DFT results

ilmenite-type ZnSiO3 (space group R-3, #148) by SCAN+rVV10 => calculated maximum bandgap in the neighbourhood of the Fermi energy 4.607 eV, calculated energy of the lowest unoccupied state relative to the highest occupied state 4.607 eV
rhombohedral Cr2Se3 by DFT-PBEsol => density of electronic states g(E) within roughly 0.4 eV on either side of the Fermi level 0.361 states/eV per atom, spin polarization near the Fermi level 73.70 %, largest atomic spin magnetic moment 2.981 μB; vs measured: ordered moment 2.6 μB (for Cr, 6.5 K, quoted from the magnetic structure study of Adachi et al.)
In8Sn3 (space group C2/m), (110) surface, 8.7 Å film by HISS => density of electronic states g(E) within roughly 0.2 eV on either side of the Fermi level 0.292 states/eV per atom
ordered Mg0.625Zn0.375O (space group F222, #22), neutral F interstitial, 32-atom supercell by LAK => net μ_spin per cell 1 μB, largest atomic spin magnetic moment 0.655 μB
NbMoS2Se2 (space group P-1, #2) by DFT-HSE06 => density of electronic states g(E) within roughly 0.4 eV on either side of the Fermi level 0.362 states/eV per atom
Y2Ir4GaGe3 (space group P-4m2, #115), neutral Ga-on-Ir antisite (site 2 of 3), relative to the pure elements, supercell of 30 atoms by DFT-r2SCAN => ΔEf 1.57 eV
LiCrS2 (space group C2/m, #12), neutral vacant Li site, 32-atom supercell by DFT-PBEsol => mean radial shift ⟨Δr⟩ of the defect's first neighbours (negative if inward) 0.001 angstrom, maximum host-atom displacement 0.093 angstrom
Y2NiF8 (space group C2/m, #12) by DFT-PBEsol => atomic volume 12.8 Å³ per atom
ordered Zr0.75Ti0.25Se2 (space group R-3m, #166) by PET-OMat-S (machine-learned potential) (remark: doubtful: it includes the strain energy of another functional's geometry) => heat of formation -1.27 eV per atom
(101) Fe8Si surface (space group I4/mmm, #139), film 12.5 angstroms in thickness by HISS => net magnetization 2.54 Bohr magnetons per atom
K2UF6 (space group P-62m, #189), neutral H interstitial, relative to the pure elements, supercell of 27 atoms by DFT-PBEsol => ΔEf 1.31 eV
ScTi2N2 (space group Immm) by DFT (LDA) (remark: doubtful: it includes the strain energy of another functional's geometry) => heat of formation -1.89 eV per atom